Task: estimate the HISS result for Ba2Fe2O5 (P4/mmm) (remark: not the ground state).
Answer: largest single-site spin moment (m_max) 4.132 Bohr magnetons
Measurements on BaFeO2.5 (monoclinic vacancy-ordered perovskite, P21/c) find an ordered moment of 4.2 μB (for Fe, 300 K, neutron powder diffraction).

Q: What does LDA+U give for FeO₆Pb₂Ta (P4/mmm) (remark: not the ground state)?
A: The largest single-site spin moment (m_max) is 4.194 Bohr magnetons.
Measurements on FeO6Pb2Ta (alloy, R3m) find an ordered moment of 3.08 μB (for Fe, 10 K, neutron powder diffraction).

Task: estimate the DFT (r2SCAN) result for Mg2MnIBr5 (Cm) (spins alternating (010) planes).
Answer: largest single-site spin moment (m_max) 4.594 Bohr magnetons

Q: What does DFT (PBEsol) give for CdMnTe₂ (Cm) (under biaxial strain of +2% in the (001) plane)?
A: The largest single-site spin moment (m_max) is 4.148 Bohr magnetons, the E_strained − E_unstrained is 5.089 meV per atom and the half-trace of the in-plane stress tensor (compression negative) is 1.307 GPa.

Task: estimate the WC+U result for CrFrS₂ (R3̄m) (moments aligned ↑↑↓↓).
Answer: largest single-site spin moment (m_max) 3.013 Bohr magnetons and total energy with respect to the solution started from parallel spins 66.86 meV per Cr atom

Task: estimate the hybrid DFT (HSE06) result for CuF₆Mo (R3̄) (remark: doubtful).
Answer: largest single-site spin moment (m_max) 1.634 Bohr magnetons

Q: What does DD-r²SCANH give for O₂Rb₅RhTe (P4/mmm) (lattice fixed to that of Rb₅RhSeO₂)?
A: The largest single-site spin moment (m_max) is 1.507 Bohr magnetons.

Task: estimate the HSE12s result for IrF4 (Fdd2) (at 5 GPa).
Answer: largest single-site spin moment (m_max) 0.772 Bohr magnetons

Task: estimate the hybrid DFT (HSE06) result for Cl₄MnSr (P2/m) (ferromagnetic alignment).
Answer: largest single-site spin moment (m_max) 4.589 Bohr magnetons

Q: What does DSH give for B₂CrGaO₆ (R3̄) (collinear up-up-down state)?
A: The largest single-site spin moment (m_max) is 2.951 Bohr magnetons.

Task: estimate the DFT (r2SCAN) result for FeSbO4 (I41md).
Answer: largest single-site spin moment (m_max) 4.015 Bohr magnetons

Q: What does TM give for Ca₂CrO₆Sb (C2/m) (ferromagnetic alignment)?
A: The largest single-site spin moment (m_max) is 2.735 Bohr magnetons.
Experiment gives Ca2CrO6Sb (P21/c) an ordered moment of 2.564 μB (for Cr, 2 K, neutron powder diffraction).

Q: What does r²SCAN+rVV10 give for NaCrHfTe4 (Cm) (spins alternating (010) planes)?
A: The largest single-site spin moment (m_max) is 3.293 Bohr magnetons.

Task: estimate the hybrid DFT (HSE06) result for Sc2NiGaO6 (R3) (on the lattice of Sc2NiAlO6).
Answer: largest single-site spin moment (m_max) 1.151 Bohr magnetons

Task: estimate the LAK result for Ba₂CoO₂S₂Zn (P3m1) (under biaxial strain of +2.4% in the (0001) plane).
Answer: largest single-site spin moment (m_max) 2.556 Bohr magnetons

Task: estimate the hybrid DFT (HSE06) result for GdKTe₂ (R3̄m).
Answer: largest single-site spin moment (m_max) 6.884 Bohr magnetons

Task: estimate the hybrid DFT (HSE06) result for AlLa₂MnO₆ (P4/mmm).
Answer: largest single-site spin moment (m_max) 3.557 Bohr magnetons

Q: What does DFT (r2SCAN) give for Cl₆CrRbV (P3̄1c) (under biaxial strain of +1.5% in the (0001) plane)?
A: The largest single-site spin moment (m_max) is 3.124 Bohr magnetons, the E_strained − E_unstrained is 1.976 meV per atom and the half-trace of the in-plane stress tensor (compression negative) is 0.804 GPa.

Q: What does hybrid DFT (HSE06) give for O₄Pb₂V (I4/mmm)?
A: The largest single-site spin moment (m_max) is 1.114 Bohr magnetons.

Q: What does HSEsol give for MnSnSr (P4/nmm)?
A: The largest single-site spin moment (m_max) is 4.319 Bohr magnetons.

Task: estimate the DFT (r2SCAN) result for FeRh2S4 (P-1) (on the lattice of FeRh2Se4).
Answer: largest single-site spin moment (m_max) 3.484 Bohr magnetons

Task: estimate the PBEsol+SOC result for C15 Mn₂Zr (Fd3̄m) (remark: doubtful).
Answer: largest single-site spin moment (m_max) 0.793 Bohr magnetons

Q: What does WC give for PdF2-type NiF2 (Pa-3) (spins up-up-down-down)?
A: The largest single-site spin moment (m_max) is 1.634 Bohr magnetons and the magnetic energy difference E − E(FM start) is -44.85 meV per Ni atom.
In experiments on NiF2 (tetragonal, P42/mnm), the ordered moment is 2 μB (for Ni, 23 K).

Q: What does DFT-LDA give for MnZnS2 (P3m1) (spins ferromagnetic)?
A: The largest single-site spin moment (m_max) is 4.152 Bohr magnetons.

Task: estimate the PBEsol+U result for PuOF (P4/nmm).
Answer: largest single-site spin moment (m_max) 4.381 Bohr magnetons

Q: What does BEEF-vdW give for Co₂FePb (Fm3̄m) (lattice fixed to that of FeCo₂Ga)?
A: The largest single-site spin moment (m_max) is 2.708 Bohr magnetons.

Task: estimate the hybrid DFT (HSE06) result for Ag₂MnO₆Te (R3).
Answer: largest single-site spin moment (m_max) 2.986 Bohr magnetons and median ħω of optical transitions 6.570 eV

Task: estimate the optPBE-vdW result for Br₃Mn (R3̄) (ferromagnetic (0001) planes stacked antiferromagnetically).
Answer: largest single-site spin moment (m_max) 3.755 Bohr magnetons and energy referenced to the solution from a ferromagnetic initial guess 20.58 meV per Mn atom

Q: What does r²SCAN+SOC give for KOsF6 (R-3)?
A: The largest single-site spin moment (m_max) is 2.216 Bohr magnetons and the maximum absolute site-resolved orbital moment m_orb is 0.097 Bohr magnetons.

Q: What does OFR2 give for F₆MoPb (P312)?
A: The largest single-site spin moment (m_max) is 1.676 Bohr magnetons.

Task: estimate the DFT-LDA result for Mg2NiO3 (P-3m1).
Answer: largest single-site spin moment (m_max) 1.512 Bohr magnetons

Q: What does DFT (r2SCAN) give for hexagonal O₃Tb₂?
A: The largest single-site spin moment (m_max) is 5.837 Bohr magnetons.